Computed values

[r²SCAN] tetragonal Sc₄SbTe₃ in #139: density = 5.57 g/cm³, energy above competing phases = 52 meV/atom, cohesive energy = 4.43 eV/atom, states at Fermi level = 0.58 per eV per atom
[r²SCAN] tetragonal tantalum carbide (Ta₄C₅) in #87 (remark: the magnetic order is undecided): magnetic moment = 0.0 μB/atom
[HSE] triclinic MnAu₃(BrO₃)₆ in #2: theoretical least direct gap = 1.51 eV
[r2SCAN+rVV10] tetragonal strontium nickel antimonide (SrNi₂Sb₂) in #139, (001)-oriented surface, no spin: work function = 2.4 eV
[HSE] K2SnTe3 in Cmce: volume = 37 Å³/atom [lab value: volume = 36.01 Å³/atom (170 K, diffraction)]
[r2SCAN+rVV10] orthorhombic Zr₄ZnGa₁₀Al intermetallic in #25: shear modulus = 82 GPa, Young's modulus = 198 GPa
[r²SCAN] GdFeNi4 in Cmmm: bulk modulus = 153 GPa
[r²SCAN] cubic iron germanide (Fe₃Ge) in #221: elongation of the equilibrium shape = 1, flatness of the equilibrium shape = 1, share of the equilibrium shape on its main form of face = 44 %, mean surface energy of the equilibrium shape = 1.911 J/m², formation energy of a 5 nm particle = 0.109 eV per atom, sphericity of the equilibrium shape = 0.95
[DD-r2SCANH] Ca3Al2P4 in C2/c: excess of the least direct gap over the band gap by DD-r2SCANH = 0.00 eV
[r2SCAN+rVV10] Bi3AsS3 in P21/m, (001) surface: ionization potential = 5.2 eV
[r2SCAN+rVV10] rucklidgeite (PbBi₂Te₄) in #166: formation energy = -0.3 eV/atom [lab value: formation enthalpy = -150 kJ/mol]
[a hydrogen-like model (on r2SCAN+rVV10's band mass)] Al2BiP in I-42d, interstitial K (remark: a hydrogen-like estimate): defect's donor level, below the conduction-band bottom = 0.03 eV, defect's deepest level, from the nearer band edge = 0.03 eV
[r²SCAN] LaGaTeO6 in P312: magnetic moment = 0.0 μB/atom
[r²SCAN] hexagonal PrNi₂Pt₃ intermetallic in #191: shear modulus = 81 GPa, Young's modulus = 211 GPa
[r²SCAN] eta-Hf₃N₂(01-18) surface: work function = 2.8 eV
[r2SCAN+rVV10] orthorhombic Na₂AgIn₃ intermetallic in #42, no spin: volume = 24 Å³/atom
[r²SCAN] LuPt2Ge in Pnma: shear modulus = 56 GPa, Young's modulus = 149 GPa
[r2SCAN+U+rVV10] orthorhombic potassium iron chloride (KFeCl₄) in #52: shear modulus = 6 GPa, Young's modulus = 17 GPa
[r²SCAN] hexagonal Zr₆NiAl₂ intermetallic in #189, (10-11)-oriented surface, no spin: surface energy = 1.9 J/m2
[r²SCAN] monoclinic cadmium phosphide (CdP₄) in #14, (100)-oriented surface: adsorption energy of whole CH4 in r2SCAN = -0.12 eV
[r²SCAN] triclinic Sr₁₃Ir₂ intermetallic in #2, (010)-oriented surface: surface energy = 0.3 J/m2
[r²SCAN] orthorhombic Ag₃AsS₄ in #31: density = 4.84 g/cm³, energy above competing phases = -2 meV/atom, cohesive energy = 3.06 eV/atom
[r2SCAN, against HSE06's band edges] zircon-type ScPO₄ in #141, interstitial lithium atom: defect's donor level, below the conduction-band bottom = 1.29 eV, defect's deepest level, from the nearer band edge = 1.29 eV
[GGA-PBEsol] Na2SnSe3 in P21/c: formation energy = -0.7 eV/atom